crystal & symmetry & case & method & remark & result & experimental value \\
\hline
MnCuPtAu & Pmmm, No. 47 & on the lattice of MnIrPtAu & OFR2 & - & magnetic moment per atom 0.00 μB per atom & - \\
ReNbB2 & Amm2 & - & RPA@r²SCAN & - & formation energy per atom -0.48 eV/atom & - \\
AcBr2I & Cmcm, No. 63 & - & PBEsol & - & mh* (harmonic average over directions) 0.712 m_0; G_VRH 16.30 GPa; Young's modulus (Voigt–Reuss–Hill average) 41.99 GPa; isotropic Poisson ratio (VRH) 0.288; longitudinal wave velocity of the polycrystalline aggregate 2.906 km/s & - \\
L12 ZrPt3 & Pm-3m, No. 221 & +1.5% biaxial strain in the (001) plane & PBEsol & - & average volume per atom 16.2 Å3/atom & unstrained ZrPt3 (Pm-3m): volume 15.88 Å³/atom (diffraction) \\
WV4C5 & P-6m2 & - & PBEsol & doubtful & basal-plane ρe-ph at 300 K 62.59 μΩ-cm; c-axis resistivity due to electron-phonon scattering at 300 K 257.0 μΩ-cm; EPC constant λ 1.345; mean free path of electrons at 300 K 1.172 nm & - \\
ordered Cs2Se0.5S2.5 & Cm, No. 8 & - & TM & - & average electron effective mass 0.63 m_0 & - \\
AlBN2 & R3m, No. 160 & at 3 GPa & TASK & - & computed energy gap 4.09 eV & - \\
Cs2GeF2Cl4 & I4/mmm & at 4 GPa & r²SCAN & - & static relative permittivity 5.0 & - \\
InGeSb & P63mc & on the lattice of InSnSb & PBEsol & - & lowest ω_opt(Γ) (< 0 if imaginary) 36.56 cm^-1 & - \\
Rh2CuV & Fm-3m, No. 225 & - & HSE06 & without LO-TO splitting & top zone-centre optical mode 240 cm^-1 & - \\
OsOBr2 & Immm & - & HSE06+D3(BJ) & - & lowest ω_opt(Γ) (< 0 if imaginary) 91.26 cm^-1 & - \\
SrSb2SnO6 & R3, No. 146 & - & PBEsol & - & bulk modulus B 28 GPa & - \\
Zr2N2O & I4/mmm, No. 139 & - & r²SCAN & - & formation energy per atom -2.41 eV/atom & - \\
Nb4Se5STe2 & P1, No. 1 & - & rVV10 & - & formation energy per atom -0.74 eV/atom & - \\
C11b Cr2Al & I4/mmm, No. 139 & -1.6% biaxial strain in the (110) plane & optB88-vdW & - & electronic density of states near the Fermi level (within about 0.2 eV) 0.846 states/eV per atom; avg. Fermi velocity vF 2.742 10⁵ m/s; total energy per atom referenced to zero strain 7.850 meV per atom; mean in-plane stress (negative in compression) -6.306 GPa & - \\
Cs2MnF2Cl4 & I4/mmm, No. 139 & - & r²SCAN+rVV10 & doubtful & mh* (harmonic average over directions) 1.341 m_0 & - \\
Mo6PtCu & Pm-3, No. 200 & - & r²SCAN & - & formation energy per atom 0.02 eV/atom & - \\
Co2AgGa2 & P-3m1 & - & PBEsol & - & lowest ω_opt(Γ) (< 0 if imaginary) 111.8 cm^-1 & - \\
Y4Ga3Si & Cm, No. 8 & - & r²SCAN & - & computed energy gap 0.00 eV & - \\
Cu2GaAlO4 & P-3m1 & - & r²SCAN & - & average electron effective mass 0.56 m_0 & - \\
Ga3AlSbP3 & Pm & - & PBEsol & doubtful: the gap is so narrow that the bands may be inverted & average electron effective mass 0.19 m_0 & - \\
ScNiSn & F-43m & - & LDA & - & average volume per atom 18.2 Å3/atom & ScNiSn (Pnma): volume 18.03 Å³/atom (diffraction) \\
In3Ga2PAs4 & Imm2, No. 44 & - & r²SCAN & - & average volume per atom 25.6 Å3/atom & - \\
V2ZnPd5 & I4/mmm, No. 139 & - & WC & - & electronic density of states near the Fermi level (within about 0.2 eV) 1.090 states/eV per atom; spin polarization near the Fermi level 92.09 %; max. atomic spin moment ms 1.878 μ_B & - \\